DFT results

AlCs2FH4 (space group P4/mmm, tetragonal) by M05-2X => calculated energy band gap 4.76 eV
WSTe (space group R3m), sheet, 4 layers by HISS => calculated energy band gap 1.00 eV
Fe2CoPt3 (space group P2/m) by HISS => calculated energy band gap 0.00 eV
Mo4PtTa5 (space group P4/mmm, tetragonal) by HSE06 => calculated energy band gap 0.00 eV
Al2As3B (space group Imm2, orthorhombic) by PBEsol => calculated energy band gap 0.62 eV
Al3Ca3IrSi2, (10-10)-oriented film, with a thickness of about 12 Å, orientation given in the ordered crystal's own axes by PBEsol => calculated energy band gap 0.00 eV
(11-20) AlVW surface (space group P3m1, trigonal), film 10.8 angstroms in thickness by r2SCAN => calculated energy band gap 0.00 eV
AlInS6Si2 (space group P312, trigonal) by r2SCAN => calculated energy band gap 2.19 eV
ZrPdSn (space group Pnma) by r2SCAN => calculated energy band gap 0.00 eV
GePt4Y, (001)-oriented film, around 14 Å in thickness, indices relative to the ordered structure's axes, outermost Y exchanged for Lu by HISS => calculated energy band gap 0.00 eV
(010) lithium platinate surface (space group C2/m, monoclinic), film 9.0 angstroms in thickness by r2SCAN => calculated energy band gap 0.00 eV [experiment: bulk Li2PtO3 (C2/m): band gap 2.3 eV (UV-visible reflectance)]
(100) CuF6NiSr surface (space group C2, monoclinic), film 8.1 angstroms in thickness by HSE06 => calculated energy band gap 4.17 eV
MgZnW2N4 (space group Imm2) by PBEsol => calculated energy band gap 0.47 eV
(010) Bi2ClInS4 surface (space group C2/m, monoclinic), film 5.8 angstroms in thickness by r2SCAN+rVV10 => calculated energy band gap 1.51 eV
CrGe2F6 (space group P-1), sheet, 2 layers by HSE06 => calculated energy band gap 3.56 eV
(001) BaHfSe3 surface (space group Cmcm, orthorhombic), film 5.2 angstroms in thickness by BEEF-vdW => calculated energy band gap 1.35 eV
(001) CuS2Y surface (space group P212121, orthorhombic), film 18.5 angstroms in thickness by HISS => calculated energy band gap 2.52 eV
CaMgP2Te6 (space group R3) by r2SCAN+D3(BJ) => calculated energy band gap 1.57 eV
Co2Lu2Mg3Y2 (space group P2/m, monoclinic) by HSE06 => calculated energy band gap 0.00 eV
NiCu4Al2 (space group R3m), (11-20) surface, 5.3 Å film by HSE06 => calculated energy band gap 0.00 eV
LaSr2Te3, (11-20)-oriented film, approx. thickness: 9 Å, orientation: {110} (parent cubic basis) by vdW-DF-cx => calculated energy band gap 0.00 eV
TbSeO3Cl (space group Pnma) by HSE06 => calculated energy band gap 5.45 eV
(10-10) AlBa2Pt2 surface (space group R-3m, rhombohedral), film 3.8 angstroms in thickness by SCAN+rVV10 => calculated energy band gap 0.00 eV
(010) Co2CuPt2 surface (space group Imm2, orthorhombic), film 5.4 angstroms in thickness by HSE06 => calculated energy band gap 0.00 eV
BrCl5Rb2Ru (space group I4mm, tetragonal) by PBEsol => calculated energy band gap 0.00 eV
(11-20) BiHfSbZr surface (space group P-3m1, trigonal), film 8.2 angstroms in thickness by HSE12s => calculated energy band gap 0.00 eV
nickel monosilicide (space group P4/mmm, tetragonal) by PBEsol => calculated energy band gap 0.00 eV [experiment: NiSi (Pnma): band gap 0 eV (a metal, no gap)]
(110) Fe2IrZr3 surface (space group P4/mmm, tetragonal), film 6.8 angstroms in thickness by HISS => calculated energy band gap 0.00 eV
IMgSbSe2 (space group C2/m, monoclinic) by HISS+SOC => calculated energy band gap 2.05 eV
Rh3V2 (space group Immm, orthorhombic) by HISS => calculated energy band gap 0.00 eV
(010) CdMgS2 surface (space group Pmc21, orthorhombic), film 14.1 angstroms in thickness by HSE06 => calculated energy band gap 3.29 eV
Hf2PbS4Te4Zr, two-dimensional (2D) nanosheet by r2SCAN => calculated energy band gap 0.00 eV